First-principles data

triclinic AgMnInTe$_3$ [P1, no. 1], +3% equibiaxial strain in (100) / r2SCANh / theoretical band gap 1.2 eV
FrBiBr6 [R-3], +0.75% biaxial strain in the (11-20) plane / PBE0-1/3+SOC / theoretical band gap 2.5 eV
Sr6S5Se [C2/m], +2.25% biaxial strain in the (001) plane / r2SCAN+D3(BJ)-ATM / theoretical band gap 2.8 eV
cinnabar (mercury sulfide), under biaxial strain of -4.5% in the (10$\bar{1}$0) plane, other dimensions fixed / HSE06+D3(BJ) / theoretical band gap 1.8 eV; vs experiment: unstrained HgS (α (cinnabar, hexagonal), P3121): band gap = 2.0 eV
orthorhombic K$_2$CdTe$_2$ [Ibam, no. 72] / TPSSh / theoretical band gap 2.7 eV
rhombohedral CsSbTe$_2$ [R3m, no. 160] / evGW@r2SCAN / theoretical band gap 1.4 eV
cubic MgNbCuNi [F$\bar{4}$3m, no. 216] / r2SCAN / theoretical band gap 0.0 eV
monoclinic Pb$_2$HgO$_2$I$_2$ [C2/m, no. 12] / GW (G₀W₀@r2SCAN) / theoretical band gap 2.9 eV
trigonal Ba$_3$Mg$_2$Cu$_2$Bi$_4$ [P$\bar{3}$m1, no. 164] / HSE06 / theoretical band gap 0.4 eV
rhombohedral KAlSbH [R3m, no. 160], -1% equibiaxial strain in (0001) / HSE06 / theoretical band gap 2.4 eV
monoclinic Ag$_6$AsPS$_8$ [Pm, no. 6] / HSE06 / theoretical band gap 1.8 eV
monoclinic Ba$_2$Nb$_2$O$_7$ [C2/m, no. 12], -1.5% [010] uniaxial strain / optB86b-vdW / theoretical band gap 4.3 eV
monoclinic Sn$_4$Si$_3$Ge$_3$ [Cm, no. 8] / r2SCANh (remark: doubtful) / theoretical band gap 0.6 eV
orthorhombic calcium peroxide (CaO$_2$) [Immm, no. 71], under biaxial strain of -2.25% in the (100) plane, other dimensions fixed / HSE06 / theoretical band gap 4.1 eV
tetragonal Be$_2$GeSiP$_4$ [I$\bar{4}$, no. 82] / HSE06 / theoretical band gap 1.6 eV
cubic Ba$_2$ZrTiO$_6$ [Fm$\bar{3}$m, no. 225], -0.75% [111] uniaxial strain / r2SCAN0+SOC / theoretical band gap 4.9 eV; vs experiment: unstrained Ba2ZrTiO6 (alloy, Pm-3m): band gap = 3.3 eV (diffuse reflectance)
ZnAl2O4 spinel [Fd-3m], -2% biaxial strain in the (110) plane / r2SCAN+D3(BJ)-ATM / theoretical band gap 4.9 eV
trigonal mercuric oxide (HgO) [P3$_2$21, no. 154] / GW (G₀W₀@HSE06) / theoretical band gap 2.6 eV; vs experiment: HgO (Pnma): band gap = 2.2 eV
tetragonal Rb$_2$MnI$_4$ [I4/mmm, no. 139], -0.75% equibiaxial strain in (001) / HSE06 / theoretical band gap 3.6 eV
PdInO2 [R-3m] / HSE12 / theoretical band gap 0.0 eV
monoclinic Ag$_2$In$_2$TeS$_3$ [C2, no. 5], lattice parameters set to Ag$_2$Ga$_2$TeS$_3$ values / HSE12s / theoretical band gap 1.6 eV
ZnNi2AuN [P4/mmm, #123], in the unit cell of MgNi2AuN / HSE06 / theoretical band gap 0.0 eV
tetragonal BaSrWMoO$_8$ [I$\bar{4}$, no. 82] / mBJ / theoretical band gap 4.9 eV
monoclinic TlCu$_3$Se$_2$ [C2/m, no. 12] / HISS / theoretical band gap 1.2 eV